According to r2SCAN+U, KNiFeF6 (space group Pmmm) has a calculated Eg (direct) of 2.87 eV.
According to DFT (r2SCAN), Be2EuGe2 (space group P4/nmm, tetragonal) has a volume per atom of 16.2 Å³ per atom.
According to DFT (PBE), ScKSe2 (space group R-3m, rhombohedral) has a volume per atom of 26.5 Å³ per atom.
According to r2SCAN+rVV10, CdBaSb2 (space group Imm2, orthorhombic) has a formation energy per atom of -0.78 eV atom⁻¹.
At the DFT (r2SCAN) level, δ-AlK3F6 shows a ρ of 2.75 g/cm3, a formation energy ΔEcp relative to the most competing phases of 18 meV/atom and an energy of cohesion of 4.56 eV atom⁻¹.
In the lab, Sb2O3 (phase not stated) shows a density of 5.76 g/cm³ and a cohesive energy of 4.14 eV per atom (heats of formation). At the DFT (PBE) level, Sb2O3 (space group F-43m) shows a ρ of 6.27 g/cm3, a formation energy ΔEcp relative to the most competing phases of 365 meV/atom, an energy of cohesion of 3.87 eV atom⁻¹ and a density of states at the Fermi level of 0.41 per eV per atom.
According to DFT (r2SCAN), Pb3Mo2F12 (space group P-6) has a largest atom-resolved magnetic moment of 1.14 μB, a Js of 0.00 T and an energy of the lowest non-ferromagnetic order relative to the ferromagnetic state of -203 meV per magnetic atom.
At the r2SCAN+U level, Al2MnBeO6 (space group P-1, triclinic) shows a ρ of 4.18 g/cm3 and a formation energy ΔEcp relative to the most competing phases of 45 meV/atom.
According to DFT (PBE), PbIBr (space group Pnma, orthorhombic) has a magnetic moment per atom of 0.00 Bohr magnetons per atom.
According to PBEsol+U+V (U and V by linear response), Os2SrLi2O7 (space group I4/mmm, tetragonal) (element: Os) has a PBEsol+U+V band gap of 1.99 eV.
According to hybrid DFT (HSE06), Sn2PtCaO6 (space group Cmmm, orthorhombic) has a calculated Eg (direct) of 2.16 eV and a ρ of 7.49 g/cm3.
According to r2SCAN+D4, As2S3IBr2 (space group P1, triclinic) has a volume per atom of 32.1 Å³ per atom.
At the r2SCAN+U, Reuss's bound at 300 K level, V2MnO7 (space group P63/m, hexagonal) shows a KR (300 K, r2SCAN+U) of 32 GPa.
At the DFT (r2SCAN) level, SnSrN2 (space group R-3m, rhombohedral) shows a volume per atom of 14.4 Å³ per atom.
At the r2SCAN+rVV10 level, PdK2I5 (space group P4/mcc, tetragonal) shows a magnetic moment per atom of 0.00 Bohr magnetons per atom.
According to DFT (r2SCAN), Cu2FeCrS4 (space group I-4) has a volume per atom of 18.1 Å³ per atom.
According to DFT (r2SCAN), Ba2LiIO6 (space group Fm-3m, cubic) has a volume per atom of 13.8 Å³ per atom.
As measured, Sr4OI6 (P63mc) has a volume of 35.77 Å³/atom (150 K, diffraction). At the r2SCAN+rVV10 level, Sr4OI6 (space group P63mc, hexagonal) shows a volume per atom of 34.8 Å³ per atom.
According to r2SCAN+rVV10, Bi2Eu2S5 (space group P-3m1, trigonal) has a volume per atom of 25.8 Å³ per atom.
According to DFT (r2SCAN), RbO3 (space group P21/c, monoclinic) has a magnetic moment per atom of 0.00 Bohr magnetons per atom.
According to hybrid DFT (HSE06), PbK2F6 (space group P-3m1, trigonal) has a calculated band gap of 5.52 eV.
At the DFT (PBEsol) level, Pb3B4O6F6 (space group P1, triclinic) shows a calculated band gap of 3.67 eV.
At the r2SCAN+U level, W2VCrO8 (space group Cmmm, orthorhombic) shows a ρ of 7.67 g/cm3 and a formation energy ΔEcp relative to the most competing phases of -11 meV/atom.
According to hybrid DFT (HSE06), YRbCs2F6 (space group P-1, triclinic) has a calculated band gap of 7.99 eV.